Computed values

cubic intermetallic KBe13 (Fm-3c)
functional: r2SCAN+rVV10
formation energy: 0.12 eV/atom

monoclinic LiYSi2O6 (C2/c)
functional: TASK
computed excess of the least direct gap over the band gap in TASK: 0.02 eV

CsCaBi (P4/nmm)
functional: HSE06 with spin-orbit coupling
computed band gap: 1.28 eV

tetragonal Cs6V2Br5F7 (P4/mmm)
functional: r2SCAN+U
volume: 26.7 Å³/atom

orthorhombic intermetallic LiRh6Ga (Cmmm)
functional: DFT (PBE)
density: 10.46 g/cm³
energy above competing phases: 50 meV/atom
cohesive energy: 5.03 eV/atom
states at Fermi level: 0.67 per eV per atom

orthorhombic molybdenum manganese iron boride Mo2Mn2FeB2 (Pmmn)
functional: r2SCAN meta-GGA
formation energy: -0.29 eV/atom

CsAu2As (R-3m)
functional: r2SCAN meta-GGA
formation energy: -0.42 eV/atom

orthorhombic intermetallic Re2Ir3Cu (Amm2)
functional: r2SCAN meta-GGA
volume: 14.0 Å³/atom

tetragonal potassium aluminum hydride KAlH4 (P4/nbm)
functional: HSE06 hybrid DFT
computed least direct gap: 6.04 eV
density: 1.23 g/cm³
energy above competing phases: 20 meV/atom
measured: KAlH4 (Pnma): density 1.24 g/cm³

monoclinic Na2GeSe3 (C2/m)
functional: HSE06 hybrid DFT
computed band gap: 2.87 eV
measured: Na2GeSe3 (P21/c): band gap 2.6 eV (absorption edge in optical transmission)

monoclinic SiH2S (P2_1/c)
functional: r2SCAN+D4
computed band gap: 4.25 eV

tetragonal Sr2Bi5O8Cl3 (P4mm)
functional: r2SCAN+rVV10
magnetic moment: 0.00 μB/atom

BeSiO2F2 (P-421m)
functional: rev-vdW-DF2
magnetic moment: 0.00 μB/atom

orthorhombic lutetium palladium telluride Lu7Pd2Te2 (Imm2)
functional: r2SCAN meta-GGA
volume: 25.4 Å³/atom
measured: volume 25.34 Å³/atom (diffraction)

hexagonal intermetallic YPtAl (P-62m), compare: structure
functional: RPBE against the same structure
energy in RPBE above the lower structure in its try's report: 27 meV per atom

monoclinic NpB2O6 (C2)
functional: r2SCAN+rVV10
shear modulus: 33 GPa
Young's modulus: 82 GPa

tetragonal SmOI (P4/nmm)
functional: DFT (PBE)
formation energy: -2.69 eV/atom

trigonal strontium ruthenium niobium oxide SrRuNbO6 (P-31m)
functional: r2SCAN meta-GGA
largest atomic moment: 1.41 μB
magnetisation: 0.00 T

monoclinic BaSO4 (P2_1/c)
functional: HSE06 hybrid DFT
computed least direct gap: 7.85 eV
density: 4.19 g/cm³
energy above competing phases: 12 meV/atom
measured: BaSO4 (orthorhombic, Pnma): density 4.5 g/cm³ (298 K)

monoclinic Li2SiO3 (C2/c)
functional: DFT (PBE)
shear modulus: 120 GPa
Young's modulus: 282 GPa

Cs2TlRuF6 (Fm-3m)
functional: r2SCAN meta-GGA
shear modulus: 14 GPa
Young's modulus: 38 GPa

Ba7Se2Cl10 (C2/m)
functional: DFT (PBE)
computed least direct gap: 3.60 eV

LiMn2AsO6 (R3), element: Li
functional: r2SCAN+U
mean binding energy of the Li: 4.08 eV per atom
mean voltage for removing all the Li: 4.08 V
swelling with the Li, against the emptied crystal: 5.3 %
energy above rivals with all the Li removed: 78 meV per atom
mean voltage of taking out all its Li: 4.08 V

tetragonal magnesium nickel carbide MgNi2C (P4/mmm)
functional: r2SCAN meta-GGA
density: 4.86 g/cm³
energy above competing phases: 261 meV/atom
cohesive energy: 4.54 eV/atom
states at Fermi level: 0.42 per eV per atom